Compound; Symmetry; Case; measured; Theory; Result
Ca2CdTeO6; R3, No. 146; -; Ca2CdTeO6 (P21/c): band gap 3.9 eV (powder, diffuse reflectance); DD-PBE0; computed smallest valence-to-conduction band gap at the same k-point 4.703 eV
epsilon-InSe; P-6m2, No. 187; -; band gap 1.31 eV (4 K, near-band-edge photoluminescence peak); r2SCAN+D3(BJ); computed smallest valence-to-conduction band gap at the same k-point 0.826 eV
MgGe4O9; C2, No. 5; -; -; HISS; computed smallest valence-to-conduction band gap at the same k-point 6.202 eV
CdZn3Si2O8; R-3m; -; -; HISS; computed smallest valence-to-conduction band gap at the same k-point 5.056 eV
SrCaAuAs; F-43m, No. 216; -; -; evGW0@r2SCAN; computed smallest valence-to-conduction band gap at the same k-point 0.820 eV
AgAlSiS4; I-4, No. 82; +1% biaxial strain in the (001) plane; -; N12; computed smallest valence-to-conduction band gap at the same k-point 3.442 eV
ScIn3GaN5; R3m, No. 160; -2.25% biaxial strain in the (0001) plane, other dimensions held; -; DFT (LDA); computed smallest valence-to-conduction band gap at the same k-point 0.586 eV
AgAlSe2; P3m1, No. 156; -0.5% biaxial strain in the (0001) plane; unstrained AgAlSe2 (I-42d): band gap 2.55 eV; DFT-HSE06; computed smallest valence-to-conduction band gap at the same k-point 1.985 eV
Rb3TeF; Pm-3m, No. 221; +1% biaxial strain in the (001) plane; -; rMGGAC; computed smallest valence-to-conduction band gap at the same k-point 3.438 eV
Rb3RhH6; Fm-3m, No. 225; -; -; WC; computed smallest valence-to-conduction band gap at the same k-point 2.990 eV
monoclinic SrC2; -; -; -; rSCAN; computed smallest valence-to-conduction band gap at the same k-point 2.873 eV
Hg2Cd3S4Se; R3m, No. 160; +1% biaxial strain in the (0001) plane; -; DFT-HSE06; "computed smallest valence-to-conduction band gap at the same k-point 0.767 eV; ΔE vs. the undeformed cell 1.576 meV/atom; half-trace of the in-plane stress tensor (compression negative) 0.953 GPa"
CsIF6; R-3, No. 148; -; -; DFT-HSE06; computed smallest valence-to-conduction band gap at the same k-point 5.308 eV
SrCuInS3; Cmcm, No. 63; -; -; DFT-HSE06; computed smallest valence-to-conduction band gap at the same k-point 1.605 eV
CsAuO2; C2/m, No. 12; -; -; r2SCAN0; computed smallest valence-to-conduction band gap at the same k-point 3.889 eV
InCdGaF6; P312, No. 149; -; -; GW (G0W0@HSE06); computed smallest valence-to-conduction band gap at the same k-point 6.210 eV
Zn6HgSe3Te4; R3m, No. 160; on the lattice of Cd6HgSe3Te4; -; HISS; computed smallest valence-to-conduction band gap at the same k-point 0.613 eV
AgCdPO4; I-4; on the lattice of NaCdPO4; -; optB88-vdW; computed smallest valence-to-conduction band gap at the same k-point 1.687 eV
HIrS2; R3m, No. 160; -; -; HSEsol; computed smallest valence-to-conduction band gap at the same k-point 2.597 eV
In5PAs4; I-4m2; -; -; GW (G0W0@HSE06); computed smallest valence-to-conduction band gap at the same k-point 0.489 eV
Cd2ZnO3; Cc, No. 9; at 5 GPa; -; DFT-HSE06; computed smallest valence-to-conduction band gap at the same k-point 1.284 eV
AgKH2; R3m; -; -; DFT-r2SCAN; computed smallest valence-to-conduction band gap at the same k-point 1.848 eV
KRhSe2; R3m, No. 160; +1.5% biaxial strain in the (0001) plane; -; DFT-HSE06; "computed smallest valence-to-conduction band gap at the same k-point 1.901 eV; ΔE vs. the undeformed cell 4.349 meV/atom; half-trace of the in-plane stress tensor (compression negative) 2.007 GPa"
cubic double perovskite Ba2ZnWO6; -; +1.2% biaxial strain in the (110) plane; -; DFT-HSE06; "computed smallest valence-to-conduction band gap at the same k-point 4.592 eV; ΔE vs. the undeformed cell 3.072 meV/atom; half-trace of the in-plane stress tensor (compression negative) 3.009 GPa"